| Formula | Space group | System | experiment | Theory | Remark | IP [eV] |
|---|---|---|---|---|---|---|
| cubic CdTe | - | (110) surface, 11.5 Å film | ionisation energy 5.78 eV ((110) face) | DFT-PBEsol | - | 5.24 |
| GeSiC2 | I-42d | (110) surface, 9.5 Å film, hydrogen-capped | - | HSE06@PBE | - | 5.39 |
| ReVS₃Te | Pmn2₁ | two-dimensional (2D) nanosheet, 1 layer | - | SCAN | doubtful | 4.77 |
| NbAs | I4₁md | (110) surface, 8.5 Å film | - | DFT-r2SCAN | - | 4.05 |
| 2H delafossite CuAlO₂ | - | (11-20) surface, 7.2 Å film | - | DFT-HSE06 | - | 5.67 |
| Cu₄OS | P-43m | (110) surface, 6.4 Å film | - | PBE+U | - | 5.28 |
| SnS₂ | I-42d | (110) surface, 13.6 Å film | SnS2 (P-3m1): ionisation energy 6.44 eV (single crystal, 300 K, slight surface contamination, possible band bending, XPS) | PW91 | - | 6.55 |
| InTaS₂Se₂ | Pm | two-dimensional (2D) nanosheet, 1 layer | - | DFT (LDA) | doubtful | 5.81 |
| AlPS₄ | I-4 | (100) surface, 11.1 Å film | - | DFT (LDA) | - | 6.61 |
| Li₂Zn₂PAs | R3m | (11-20) surface, 4.1 Å film | - | DFT-HSE06 | - | 4.59 |
| MgCd₂Te₃ | P3m1 | (11-20) surface, 4.6 Å film | - | DFT-HSE06 | - | 6.09 |
| ordered Sn₀.₅Si₀.₅O₂ | I-4 | (100) surface, 5.3 Å film | - | PBE+D3(BJ) | - | 7.75 |